First-principles data

Within MACE-MPA-0 (machine-learned potential), TiCr5 [No. 12] (lattice fixed to that of TiV5) is found to have a lowest zone-center optical phonon frequency (negative if imaginary) of 164.6 cm-1. Within DFT (r2SCAN), TaRhNi2 [No. 119] is found to have a phonon-limited in-plane resistivity ρ_ab at 300 K of 17.37 μΩ cm, a phonon-limited resistivity along the c axis at 300 K of 17.65 μΩ cm and a mean free path l_e of conduction electrons at 300 K of 7.181 nm. Within DFT (PBEsol), BC8 Si (ε_[001] = +3%, uniaxial) (remark: doubtful: differences from other cells or methods may come from unequal k-meshes, smearings or other settings; without LO-TO splitting) is found to have a top zone-centre optical mode of 452 cm-1. In experiments on unstrained Si (diamond cubic, Fd-3m), the highest zone-centre phonon is 520 cm⁻¹ (single crystal, micro-Raman). Within GAM, tetragonal AgInSe2 is found to have a volume of 30.9 Å3/atom. In the lab, AgInSe2 (I-42d) shows a volume of 27.00 Å³/atom (diffraction). Within optB88-vdW, 3R-NbS2 [No. 160] ([11-20]–[1-100] shear strain: +0.75%) is found to have an average DOS within approximately ±0.2 eV of the Fermi level of 0.977 states/eV per atom, a mean Fermi velocity ⟨v_F⟩ of 2.122 10⁵ m/s, a ΔE vs. the undeformed cell of 0.187 meV atom⁻¹ and a shear stress τ of 0.404 GPa. CuSn2GaO4 [C2/m] (+3% uniaxial strain along [001], other dimensions held) was studied in DFT (r2SCAN) (remark: without LO-TO splitting), where its top zone-centre optical mode equals 628 cm-1. Hg2Mg2Se3Te [No. 115] was studied in DFT-LDA, where its G_H equals 14.90 GPa, its VRH Young's modulus equals 40.68 GPa, its elastic modulus C11 equals 78.72 GPa, its elastic modulus C12 equals 34.35 GPa and its elastic modulus C13 equals 44.47 GPa. Ca2La4Sn2PN [No. 139] was studied in hybrid DFT (HSE06), where its average DOS within approximately ±0.2 eV of the Fermi level equals 0.435 states/eV per atom. Within hybrid DFT (HSE06), HfTi2Fe2OsAl6 [No. 8] (remark: doubtful: it includes the strain energy of another functional's geometry) is found to have an energy relative to the composition-weighted average of HfTi2Os3Al6 and HfTi2Fe3Al6 in their Imm2 forms of -6.985 meV atom⁻¹. Y2ZrNiCu2Al3 [Amm2] was studied in HSE12s, where its theoretical energy band gap equals 0.00 eV. Within rSCAN, CsLiZnO2 [No. 119] (remark: doubtful) is found to have a hole effective mass (harmonic mean over directions) of 2.618 m_0. TiNb2AlC3 [No. 160] was studied in DFT (r2SCAN), where its formation energy equals -0.44 eV/atom.